Simulation summary

Within r2SCAN+U, MnSb2O6 (P-31m) is found to have a maximum atomic magnetic moment μ$_{max}$ of 4.37 μB, a magnetic polarization J of 0.00 T and an energy gain of the FM state over the most stable alternative spin configuration of -4 meV per magnetic atom. Experiment gives it a saturation moment per atom of 0.5444 μB (powder, in a saturating field, 2.4 K, pulsed-field magnetisation up to 25 T). Experiment gives MnSb2O6 (P321) an ordered moment of 4.12 μB (for Mn, 6 K, neutron powder diffraction).
Within a thermal average over PBEsol's bands (fitted to HSE06's), calcite-type indium(III) borate (R$\bar{3}$c) is found to have a conductivity effective mass of holes from the HSE06 band structure of 1.654 m_e.
Within HSE06, Ca$_3$O$_4$Sr (Cmmm) (remark: the crystal is unstable) is found to have an energy released on reaction with ice of 0.92 eV per molecule.
The (100) surface of Cu6CdFe2Sn3S12 (I-4) was studied in r2SCAN, where its E$_{vac}$ − E$_F$ equals 5.31 eV.
Within r2SCAN, Sc3SiN (Cmcm) is found to have a volume of 16.4 A^3/atom.
Ba$_2$Cu$_3$O$_5$ (Cmmm) was studied in Boltzmann equation in the hybrid HSE06 (remark: without scattering by spins), where its anisotropy factor κ$_{lat}$(max)/κ$_{lat}$(min) at T = 300 K from the BTE with the HSE06 hybrid functional equals 2.13, its min. principal κ$_L$ (300 K, BTE, HSE06) equals 3.15 W m-1 K-1 and its directionally averaged HSE06 κ$_L$ at 300 K equals 4.98 W m-1 K-1.
Se$_4$Sn$_3$Sr (R3m) was studied in HSEsol, where its total (electronic + ionic) dielectric constant equals 47.2.
BeSe$_2$Zn (I$\bar{4}$2d) was studied in first-order quasi-harmonic phonons in HSE06 (with r2SCAN's k-mesh correction), where its HSE06 equilibrium volume at 300 K with phonon contributions equals 20.07 A^3/atom and its fraction of the positive expansion contribution compensated by NTE modes (mode Grüneisen parameter γ$_i$ < 0) at 300 K, calculated with HSE06 equals 5 %.
Within HSE06, ClSSr (Cmce) is found to have a computed direct gap E$_g$^dir of 3.45 eV.
Within HSEsol, AgNb$_4$P$_2$RbS$_{20}$ (P1) is found to have a computed direct gap E$_g$^dir of 2.45 eV, a computed E$_{gap}$ with SO coupling of 2.33 eV, a calculated density of 3.18 g/cc and a ΔE vs. competing phases of -4 meV/atom.
BaMg2P2 (P-3m1) was studied in a model fitted to full electron-phonon transport (PBEsol, on bands fitted to HSE06's), where its peak directionally averaged thermoelectric power factor for electrons, predicted by a model fit to full matrix elements equals 13 μW/(cm K²).
KLa$_2$NbO$_6$ (C2/m) was studied in r2SCAN, where its computed direct gap E$_g$^dir equals 4.22 eV.
Within r2SCAN+U, CuMgO2 (Cmme, orthorhombic) is found to have a magnetic moment per atom of 0.00 μB per atom.
cubic Laves phase CaNi$_2$ was studied in r2SCAN (remark: the magnetic order is undecided), where its maximum atomic magnetic moment μ$_{max}$ equals 0.25 μB, its magnetic polarization J equals 0.10 T, its magnitude of the spin polarization at the Fermi level equals 15 % and its energy gain of the FM state over the most stable alternative spin configuration equals 3 meV per magnetic atom.
NiY$_2$Zn (Amm2) was studied in r2SCAN, where its shear modulus G equals 15 GPa and its tensile modulus equals 43 GPa.
Within linear response in r2SCAN, MoSi (P2$_1$3) is found to have a dimensionless e-ph coupling constant of 1.05.